Compound  Symmetry  System  Method  Remark  Result  measured
silicon diselenide  #182  -  r²SCAN  -  effective mass of electrons 0.23 m₀  -
copper(I) telluride  #63  -  r2SCAN+D3(BJ)  -  formation energy 0.0 eV atom⁻¹  Cu2Te (phase not stated): formation enthalpy = -10 kcal/mol, or -0.145 eV/atom (298 K)
Co2Ag3Cu2  C2/m  -  PBEsol+DMFT  -  calculated E_gap 0.0 eV  -
Zn2Sn3Te5  #166  at 2 gigapascals  LDA  -  average DOS within approximately ±0.2 eV of the Fermi level 0.169 states/eV per atom  -
MoNbSi3C5  #160  -  SevenNet-l3i5 (machine-learned potential)  -  formation energy 0.1 eV atom⁻¹  -
MnHf4  #87  in the Ta4Mn lattice  HSE06  -  calculated E_gap 0.0 eV  -
ordered ZnIn1.5Al0.5O4  #166  -  PBEsol  -  effective mass of electrons 0.21 m₀  -
C5H5Cl3Hf  #11  at 1.5 gigapascals  HSE06+D3  -  lattice constant a 6.336 Å; unit-cell parameter b 10.35 Å; unit cell dimension c 6.545 Å; crystal density 3.011 g cm⁻³; mean nearest-neighbour (NN) spacing 1.435 Å; average distance from the Hf site to its 8 nearest neighbors 2.399 Å  -
C20H20S2  P-1  -  HSE06+D3  -  cell volume per atom 10 Å^3/atom  volume = 10.03 Å³/atom (300 K, diffraction)
In6P2AsSb3  #156  -  r²SCAN  -  isotropic shear modulus μ (Hill approximation) 24.22 GPa; E_VRH 62.78 GPa; c11 84.37 GPa; c12 38.66 GPa; c13 27.66 GPa; c33 104.9 GPa  -
WMo6  C2/m  -  PBEsol  -  average DOS within approximately ±0.2 eV of the Fermi level 0.623 states/eV per atom  -
Mg3Ir2Sc3  #189  -  MACE-MPA-0 (machine-learned potential)  -  cell volume per atom 20 Å^3/atom  -
Ni3PtCa2P4  #115  -  PBEsol  -  cell volume per atom 15 Å^3/atom  -
CoNb2Sb  #11  -  PBEsol+SOC  -  average DOS within approximately ±0.2 eV of the Fermi level 0.829 states/eV per atom; largest on-site spin moment 0.614 Bohr magnetons; maximum absolute local orbital moment 0.039 Bohr magnetons  -
C4Br2F6Te  #15  at 4.5 gigapascals  r2SCAN+rVV10  -  effective mass of electrons 2.44 m₀  -
niobium carbide  #187  uniaxially strained by +1.6% along [0001], zero transverse strain  BEEF-vdW  -  average DOS within approximately ±0.2 eV of the Fermi level 0.863 states/eV per atom; average Fermi velocity 3.503 10⁵ m/s; strain-induced change in total energy 5.845 meV atom⁻¹; σ_uniaxial (tensile > 0) 10.19 GPa  -
SnPt7Ni  #44  -  MACE-MPA-0 (machine-learned potential)  -  lowest zone-centre optic mode frequency (negative when imaginary) 66.35 cm-1  -
ReTa3S8  #187  biaxially strained by +1.5% in the (0001) plane  LDA  -  average DOS within approximately ±0.4 eV of the Fermi level 0.612 states/eV per atom  -
ordered Ca2Au2As0.5P0.5Bi  #156  in the Sr4Au4AsPBi2 lattice  r²SCAN  -  mean nearest-neighbour (NN) spacing 2.905 Å; mean distance between the Ca site and its first-shell neighbors 3.491 Å  -
SnGaIrCa  #36  at 1 gigapascals  SevenNet-0 (machine-learned potential)  -  cell volume per atom 21 Å^3/atom  -
Rh3Ru5  #229  in the Ru5Co3 lattice  PBEsol  -  average DOS within approximately ±0.2 eV of the Fermi level 1.763 states/eV per atom; spin polarisation of the electronic states near the Fermi level -2.72 %; largest on-site spin moment 0.191 Bohr magnetons  -
SnMgSTe  #38  -  HSE06  -  average DOS within approximately ±0.2 eV of the Fermi level 0.012 states/eV per atom  -
Bi2FeSrO6  #146  uud state  HSE06  -  net magnetic moment μ 0.1 μ_B/atom  -
W4Nb5  #139  -  PBEsol+DMFT  -  max. long-lived d moment (PM state) 0.084 Bohr magnetons; max. d-shell μ_inst 1.718 Bohr magnetons; effective mass enhancement 1.055  -
TaMo2WO8  #10  -  r²SCAN  -  shortest Ta–neighbor distance in the first coordination shell 1.999 Å; d_max from Ta to its first coordination shell 2.028 Å  -
Cu3RuMg4  #123  -  LDA  doubtful: it includes the strain energy of another functional's geometry  formation energy 0.0 eV atom⁻¹  -
ordered WSe1.25S0.75  #8  -  GLLB-SC  doubtful  effective mass of electrons 0.53 m₀  -
Hf2Te3SeCl4  #8  -  rev-vdW-DF2  -  formation energy -1.2 eV atom⁻¹  -
PbNiRb2O4  #10  -  r²SCAN  -  net magnetic moment μ 0.2 μ_B/atom  -
Si2H2Cl4  #14  at 2 gigapascals  LDA  -  lowest zone-centre optic mode frequency (negative when imaginary) 51.81 cm-1  -
HgAu2GeS4  #121  -  HSE06  -  calculated minimum direct band gap 0.264 eV  -
YMg3Te4  #65  -  PET-OMAD-S (machine-learned potential)  -  formation energy -1.0 eV atom⁻¹  -